r²SCAN gives Ni4SnGe3 (Pm) a volume of 14.2 Å³/atom.
r²SCAN+rVV10 predicts that PdBr2 (C2/m) has a calculated density of 5.51 g cm⁻³, an E_hull (compound itself excluded from the hull) of 34 meV per atom and an atomisation energy per atom of 2.84 eV/atom. Measurements on PdBr2 (P21/c) find a cohesive energy of 2.47 eV per atom (heats of formation). Measurements on PdBr2 (monoclinic, P21/c) find a density of 5.173 g/cm³ (289 K).
GGA-PBE predicts that Cs3LiPb4 (P-4m2) (treated as non-magnetic) has an E_form of -0.23 eV/atom.
r²SCAN predicts that AuCrS2 (R-3m) has a volume of 19.3 Å³/atom. As measured, AuCrS2 (R3m) has a volume of 18.78 Å³/atom (diffraction).
GGA-PBE predicts that K2PtAs2 (Cmcm) has a volume of 29.1 Å³/atom.
r²SCAN predicts that KCuMnS2 (P4_2/mmc) has a calculated density of 3.61 g cm⁻³, an E_hull (compound itself excluded from the hull) of -17 meV per atom and an atomisation energy per atom of 3.81 eV/atom.
r²SCAN+U gives Na2VIO7 (P-1) a calculated density of 3.74 g cm⁻³ and an E_hull (compound itself excluded from the hull) of 32 meV per atom.
r²SCAN+U gives Ba2MnSiO6 (P21/m) (remark: the magnetic order is undecided) a largest atomic magnetic moment of 2.62 μ_B, a μ_0M_s of 0.24 T and an E(lowest non-FM order) − E(FM) of 0.0 meV per magnetic atom.
GGA-PBE gives Cs2NaInBi2 (Ibam) a calculated density of 5.26 g cm⁻³ and an atomisation energy per atom of 2.07 eV/atom.
r²SCAN+U predicts that Cs2Fe(SO4)F2 (P2_1) has a total magnetic moment per atom of 0.00 μ_B/atom.
HSE predicts that Bi2Ti2O5Se2 (I4/mmm) has an E_form of -1.93 eV/atom.
r²SCAN gives Cs2Rh2Sn3O10 (C2/m) a bulk modulus B of 122 GPa.
HSE06+D3 predicts that alpha-PdCl2 (Pnnm) has a volume of 22.7 Å³/atom. Measurements on PdCl2 (Pnnm) find a volume of 23.33 Å³/atom (diffraction).
GGA-PBE predicts that La4O4SeS (P2/c) has a total magnetic moment per atom of 0.00 μ_B/atom.
r²SCAN+rVV10 gives Zr3Be4As (R-3m) a calculated density of 5.29 g cm⁻³, an atomisation energy per atom of 5.09 eV/atom and a density of states at the Fermi energy of 0.334 per eV per atom.
r²SCAN gives Ni6Ge2Si (P-62m) (no spin) a calculated density of 8.40 g cm⁻³, an atomisation energy per atom of 4.85 eV/atom and a density of states at the Fermi energy of 0.26 per eV per atom.
r²SCAN+rVV10 gives Heusler Co2TiSi an E_form of -0.70 eV/atom. In experiments on Co2TiSi (Fm-3m), the formation enthalpy is -245 kJ/mol (give or take 0.018, at 298 K, by direct synthesis calorimetry).
r²SCAN gives Na2LiAlF6 (R-3) a total magnetic moment per atom of 0.00 μ_B/atom.
r²SCAN with independent particles and HSE06's gap, at 589 nm gives Sc4(SO3)(SO4)5 (P1) (gap: HSE06, wavelength: 589, thickness: 500) a n at 589 nm (for ħω < direct Eg) of 1.63 and a birefringence at 589 nm (if below the direct band gap) of 0.043.
r²SCAN predicts that Ni2ZnAl (P4/mmm) has an E_form of -0.46 eV/atom.
optB86b-vdW predicts that TlAgSe (P2_1/m) has a volume of 26.1 Å³/atom. Experiment gives TlAgSe (Pnma) a volume of 25.11 Å³/atom (diffraction).
r²SCAN+rVV10 gives Ca2FeC (Immm) a calculated density of 2.54 g cm⁻³, an E_hull (compound itself excluded from the hull) of 196 meV per atom and an atomisation energy per atom of 4.19 eV/atom.
r²SCAN predicts that Li3Sc2Zr2S8 (P-3m1) (anion: S) has a hydrolysis reaction energy ΔE for H2S generation of -1.37 eV per H₂O.
r²SCAN gives TlAu(NO2)2 (P-1) a volume of 16.1 Å³/atom.